NbMo5 (space group P2/m) was studied in GGA-PBE, where its atomic volume equals 16 Å^3/atom. The (11-20) surface of InAlO3 (space group R3c) (7.7 Å film) was studied in GGA-PBEsol, where its CBM depth below vacuum equals 4.8 eV. A sheet of ZrPbPBr (space group Pmn21) (1 layer) was studied in PBE+D3(BJ), where its ΔHf equals -0.7 eV/atom. The (010) surface of cotunnite-type CaH2 (t_film = 3.5 Å) was studied in GGA-PBEsol, where its extent of the slab's atomic coordinates along the surface normal equals 2.371 angstrom and its shortest nearest-neighbor distance equals 2.241 angstrom. Within GGA-PBEsol, Se-site Cl (ClSe) in a sheet of NbWS3Se (25% Cl doping) is found to have a thickness between the outermost atoms of 3.277 angstrom, an average distance from the impurity site to the 3 nearest atoms of 2.485 angstrom and a relative change in area per atom of -0.630 %. Within r²SCAN, tetragonal Na2BrF (space group P4/mmm, No. 123) is found to have an atomic volume of 20 Å^3/atom. Within MACE-MPA-0 (machine-learned potential), the (010) surface of monoclinic In2GaAl2As5 (space group Cm, No. 8) (t_film = 6.2 Å) is found to have a surface energy σ of 0.5 J m⁻². Within GGA-PBEsol, a neutral Si-on-Ti antisite (SiTi) (site 1 of 3) in orthorhombic NbTi3Si4 (space group Pmmm, No. 47) (32-atom host supercell, chemical potentials taken from the elemental phases) is found to have a ΔEf of 1.3 eV. Within GGA-PBEsol, the (010) surface of orthorhombic TiMo (space group Cmmm, No. 65) (t_film = 9.2 Å) is found to have an average distance from each atom to its closest neighbor of 2.642 angstrom, an extent of the slab's atomic coordinates along the surface normal of 6.904 angstrom and a shortest nearest-neighbor distance of 2.640 angstrom. Within GGA-PBEsol, the (11-20) surface of trigonal AuPdSn2 (space group P-3m1, No. 164) (t_film = 4.2 Å) is found to have a density of states within about 0.2 eV of the Fermi energy of 0.400 states/eV per atom. triclinic CaGe2O5 (space group P-1, No. 2) was studied in r²SCAN, where its atomic volume equals 11 Å^3/atom. Experiment gives it a volume of 11.35 Å³/atom (diffraction). Within LDA, N-site C (CN) (site 1 of 2) in β-Si3N4 (1 out of 16) is found to have a lattice parameter a of 7.646 angstrom, a lattice constant c of 2.879 angstrom, an average distance from the impurity site to the 3 nearest atoms of 1.801 angstrom and a ΔV/V (per-atom volumes) of 1.358 %. orthorhombic Pb2TiSnO6 (space group Amm2, No. 38) was studied in LDA (remark: doubtful: it includes the strain energy of another functional's geometry), where its ΔHf equals -2.0 eV/atom. The (0001) surface of rhombohedral B6P (space group R-3m, No. 166) (t_film = 7.9 Å) was studied in GGA-PBE, where its surface energy σ equals 2.8 J m⁻². Within r²SCAN, Al-site Mg (MgAl) in w-AlN (1 out of 18) is found to have a total spin magnetic moment of the cell of 0.946 Bohr magnetons and a largest local magnetic moment (spin contribution) of 0.194 Bohr magnetons. Within SevenNet-0+D3(BJ) (machine-learned potential), Mo2S2SeTe (space group Pm) is found to have an incompressibility of 56 GPa. The (001) surface of monoclinic Sn4Ge3 (space group C2/m, No. 12) (t_film = 6.1 Å) was studied in r²SCAN, where its workfunction equals 4.1 eV. orthorhombic CoNi2Si6 (space group Immm, No. 71) was studied in r²SCAN, where its density of states within about 0.4 eV of the Fermi energy equals 0.139 states/eV per atom. Within GGA-PBE, Mg3Cd3SeTe5 (space group P3m1) is found to have a C13 of 23.87 GPa, a C33 of 59.97 GPa and a C44 of 11.16 GPa. triclinic TeSe5 (space group P1, No. 1) was studied in GGA-PBEsol, where its ΔHf equals 0.0 eV/atom. The (100) surface of monoclinic Mn2SiGe (space group P2_1, No. 4) (t_film = 4.6 Å) was studied in LDA, where its total magnetic moment per atom equals 1.1 μB per atom. Within SevenNet-l3i5 (machine-learned potential), orthorhombic ZrSnHf2Si4O16 (space group Immm, No. 71) is found to have a VRH shear modulus G of 124.8 GPa, a Young's modulus (Voigt–Reuss–Hill average) of 319.0 GPa, a Γ-point frequency of the computational cell's topmost phonon branch of 821.9 cm⁻¹ and an alloy formation enthalpy from the Cmmm parent compounds SnHfSi2O8 and ZrHfSi2O8 of -2.185 meV per atom. A 2D slab of α-SnO (3 ML) was studied in PBE+D3, where its CBM depth below vacuum equals 3.8 eV. Measurements on SnO (P4/nmm) find an electron affinity of 3.8 eV (printed film about 4 nm thick, UPS). Se substituting for Bi in InAlAsBi (space group R3m) (25% Se) was studied in GGA-PBEsol, where its lattice parameter a equals 4.349 angstrom, its lattice constant c equals 21.48 angstrom, its average distance from the impurity site to the 4 nearest atoms equals 2.674 angstrom and its ΔV/V (per-atom volumes) equals -1.829 %.